Calculated properties

Compound  Symmetry  System  Functional  Volume [Å³/atom]  observed
ε-dititanium nitride  P42/mnm  -  r2SCAN meta-GGA  12.3  volume 12.37 Å³/atom (diffraction)
zinc-blende SiGe  F-43m  -  optB86b-vdW  21.6  -
θ-TaN  P-6m2  -  r2SCAN meta-GGA  10.8  volume 10.78 Å³/atom (diffraction)
ZrTiC  R3m  -  r2SCAN meta-GGA  15.2  -
YScAlN3  P3m1  -  PET-OMat-S+D3(BJ) (machine-learned potential)  11.2  -
TaNbC  P3m1  1 + 1 superlattice  AM05  13.7  -
LiZnP  F-43m  at 12 GPa  PBEsol+D3(BJ)  13.0  LiZnP (F-43m) at ambient pressure: volume 16.08 Å³/atom (diffraction)
RbO3I  R3m  -  optB88-vdW  18.4  RbO3I (Pm-3m): volume 18.47 Å³/atom (diffraction)
BN (boron nitride)  F-43m  -2% biaxial strain in the (111) plane  non-SCC DFTB (tight binding)  6.1  unstrained BN (F-43m): volume 5.91 Å³/atom (diffraction)
Si2GeSn  Pmm2  +2.25% biaxial strain in the (001) plane  DFT-LDA  24.0  -
KTaO3  Pm-3m  -  PET-OMAD-S (machine-learned potential)  12.7  volume 12.69 Å³/atom (298 K, diffraction)
BeZnS2  P3m1  -2% uniaxial strain along [0001]  GGA-PBEsol  16.5  -
WP  P-6m2  -  GGA-PBEsol  14.3  WP (Pnma): volume 14.39 Å³/atom (diffraction)
B3 aluminum arsenide  -  -1.6% uniaxial strain along [001]  revPBE  23.7  unstrained AlAs (F-43m): volume 22.67 Å³/atom (diffraction)
K3BrO  Pm-3m  -  GGA-PBEsol  27.7  -
zinc-blende cadmium sulphide  F-43m  -  Stillinger-Weber (force field)  24.8  volume 24.81 Å³/atom (diffraction)
K  Im-3m  -  GGA-PBE  73.1  volume 71.77 Å³/atom (66 K, diffraction)
zircon lutetium orthovanadate  -  -  PET-OMAD-S (machine-learned potential)  12.9  volume 12.80 Å³/atom (298 K, diffraction)
AlI (aluminium monoiodide)  P63/mmc  -  DFT-LDA  30.8  -
HfTi2NbN4  P-6m2  -  PET-OMAD-S (machine-learned potential)  10.1  -
beta-mercuric sulfide  F-43m  -  SevenNet-0 (machine-learned potential)  27.1  volume 25.05 Å³/atom (diffraction)
TaWAl4  P4/mmm  -  r2SCAN meta-GGA  15.7  -
GaBP2  R3m  +3% biaxial strain in the (0001) plane  PET-MAD-S 1.6+D3(BJ) (machine-learned potential)  16.3  -
ordered ZnS0.5Se0.5  P3m1  +1.6% biaxial strain in the (0001) plane  GGA-PBEsol  21.2  -
antifluorite lithium sulphide  -  at 5 GPa  GGA-PBEsol  13.7  Li2S (Fm-3m) at ambient pressure: volume 15.62 Å³/atom (diffraction)
KSnBi  P63mc  -  GGA-PBEsol  37.7  -
TiAgAl2  P4/mmm  -  PET-MAD-S 1.6 (machine-learned potential)  16.1  -
SrHgO2  R-3m  -  PET-OMat-S (machine-learned potential)  21.1  SrHgO2 (P3221): volume 20.14 Å³/atom (diffraction)
epsilon-hafnium dihydride  -  -  PET-OMAD-S (machine-learned potential)  8.5  volume 8.77 Å³/atom (diffraction)
delafossite copper indium oxide  R-3m  at 9 GPa  GGA-PBEsol  12.9  CuInO2 (R-3m) at ambient pressure: volume 13.60 Å³/atom (diffraction)
3C-gallium(III) phosphide  -  -  GGA-PBEsol  20.1  volume 20.24 Å³/atom (diffraction)
ordered Hg0.5Zn0.5S  P3m1  -  Stillinger-Weber (force field)  22.3  -